First-principles data

Calculations on Ge5Si2C [P3m1] (+1.5% strain applied along the [11-20] axis) with GFN1-xTB (tight binding) yield a computed E_gap of 0.0 eV.
With DFT-PBEsol, we obtain for A15 trichromium silicide (-3.6% biaxial (110) strain at constant perpendicular cell length) a DOS within ~0.2 eV of EF of 0.597 states/eV per atom, a total energy per atom referenced to zero strain of 63.54 meV atom⁻¹ and a half-trace of the in-plane stress tensor (compression negative) of -27.77 GPa.
Calculations on zinc-blende magnesium selenide with DFT-r2SCAN yield a Hill-averaged shear modulus GH of 17.95 GPa, an E_VRH of 48.15 GPa, an elastic stiffness c11 of 63.83 GPa, an elastic stiffness c12 of 43.71 GPa, an elastic stiffness c44 of 26.45 GPa and a Poisson's ratio νH in the Hill approximation of 0.341.
Calculations on Al3BN4 [P-43m] (-0.5% (110) biaxial strain) with r²SCAN+D4 yield a min. optical phonon freq. at Γ (imag. as negative) of 351.5 cm^-1, a one-third of the trace of the high-frequency dielectric tensor of 4.467 and a n_avg (long-wavelength limit, mean over directions) of 2.114.
Calculations on Ti4C3N [P4/mmm] with DFT-PBEsol (remark: without LO-TO splitting) yield a highest Γ-point phonon frequency of 650 cm^-1.
In the lab, unstrained Rb2TeO3 (C2/m) shows a volume of 22.73 Å³/atom (diffraction). With r²SCAN+SOC, we obtain for rubidium tellurite [P321] (-0.75% (0001) biaxial strain) an average volume per atom of 23 Å3/atom.
Calculations on Zn3CdSe2Te2 [R3m] with N12 (remark: without LO-TO splitting) yield a highest Γ-point phonon frequency of 223 cm^-1.
Calculations on Cs2K2H3Br [Pmmm] with DFT (LDA) yield an electron effective mass m* of 0.77 m_e.
Calculations on Ta2VN3 [P-62c] with WC (remark: doubtful: it includes the strain energy of another functional's geometry) yield a formation energy of -1.5 eV/atom.
Calculations on MgFe2Y3 [P4/mmm] with PET-OMat-S (machine-learned potential) yield an elastic stiffness c44 of 24.23 GPa, a Poisson's ratio νH in the Hill approximation of 0.266, a polycrystalline longitudinal sound velocity of 3.878 km/s, a polycrystalline shear wave velocity of 2.190 km/s and an elastic Debye temperature θD of 259.6 K.
Calculations on In4Se3S [R3m] (-1% uniaxial strain along [11-20]) with HSE06+D3(BJ) yield a computed direct band gap of 1.311 eV, a total energy per atom referenced to zero strain of 0.572 meV atom⁻¹ and a uniaxial stress σ (positive in tension) of -0.674 GPa.
Calculations on HfTa2C3 [Immm] with DFT-PBEsol yield a formation energy of -0.8 eV/atom.
Calculations on RuTa3 [Pm-3n] with DFT-r2SCAN yield a formation energy of -0.3 eV/atom.
Calculations on Cs2TiCl4Br2 [C2/m] (on the lattice of Cs2HfCl4Br2) with PET-OMAD-S (machine-learned potential) (remark: without LO-TO splitting) yield a highest Γ-point phonon frequency of 320 cm^-1.
With DFT-r2SCAN, we obtain for scandium dioxide [P-1] a DOS within ~0.2 eV of EF of 0.316 states/eV per atom.
With DFT-r2SCAN, we obtain for SnGe [R-3m] (+1% biaxial strain in the (0001) plane) a relative change in the (0001) interplanar spacing of -0.512 %.